Calculated properties

With r²SCAN, we obtain for Ag₄SrP₂ (R3̄m, rhombohedral) a crystallographic density Dx of 6.939 g/cm3, an average nearest-neighbor distance of 2.693 angstrom, a unit-cell edge length a of 4.474 angstrom, a cell parameter along the c axis of 24.07 angstrom and an average of the 4 shortest interatomic distances from the P site of 2.609 angstrom.

In experiments on LaPd2Al3 (P6/mmm), the volume is 18.51 Å³/atom (diffraction). Calculations on LaPd2Al3 (P6/mmm) with HSE12s yield an atomic volume of 18.6 A^3/atom.

With r2SCAN+rVV10, we obtain for AgNiTe₂ (R3̄m, rhombohedral) an atomic volume of 21.3 A^3/atom.

With AM05, we obtain for MgCa₂Pt₂ (Immm, orthorhombic) a formation energy per atom of -0.78 eV atom⁻¹.

Calculations on LiAgIn₂Te₄ (I4̄, tetragonal) (at the lattice parameters of LiAgGa₂Te₄) with PBE0 yield a calculated lowest direct band-gap energy E_dir of 2.523 eV.

With r²SCAN, we obtain for LiYS₂ (P3m1, trigonal) a crystallographic density Dx of 2.984 g/cm3, an average nearest-neighbor distance of 2.499 angstrom, a unit-cell edge length a of 3.956 angstrom, a cell parameter along the c axis of 6.570 angstrom and a mean first-shell distance at the S site of 2.652 angstrom.

Calculations on Nb₂CoAl₈ (P4/mmm, tetragonal) with OFR2 yield a DOS within ~0.4 eV of EF of 0.497 states/eV per atom.

Calculations on Al₄N₃P (Cm, monoclinic) (applied [010]–[100] shear of +1.5%) with revTPSS yield a calculated bandgap energy of 0.32 eV.

Calculations on WMo₂ (Fd3̄m, cubic) (at the lattice parameters of WCr₂) with HSE06 yield a calculated bandgap energy of 0.00 eV.

With rVV10, we obtain for Ti₃S₄Te₂ (P3m1, trigonal) a lowest zone-centre optic mode frequency (negative when imaginary) of 21.79 cm-1.

With r2SCAN+D3(BJ), we obtain for Br₂ICl (C2/m, monoclinic) an ε∞ (isotropic average) of 6.258 and a n∞ (orientational average) of 2.502.

With r²SCAN, we obtain for YGa₃N₄ (R3m, rhombohedral) (remark: without LO-TO splitting) a highest optical phonon frequency at Γ of 739 cm-1.

Calculations on Au₃NbTe₄ (P4̄3m, cubic) with HSE06 yield a calculated lowest direct band-gap energy E_dir of 1.705 eV.

With r²SCAN, we obtain for Zn₅SSe₂Te₂ (R3m, rhombohedral) a lowest zone-centre optic mode frequency (negative when imaginary) of -74.74 cm-1.

Calculations on Y2ScGaN4 (Pmmm) with vdW-DF3-opt2 yield a lowest zone-centre optic mode frequency (negative when imaginary) of -208.6 cm-1.

As measured, FeSi2 (P4/mmm) has a formation enthalpy of -0.269 eV/atom (tetragonal). Calculations on FeSi₂ (P4/mmm, tetragonal) with PBEsol yield a formation energy per atom of -0.51 eV atom⁻¹.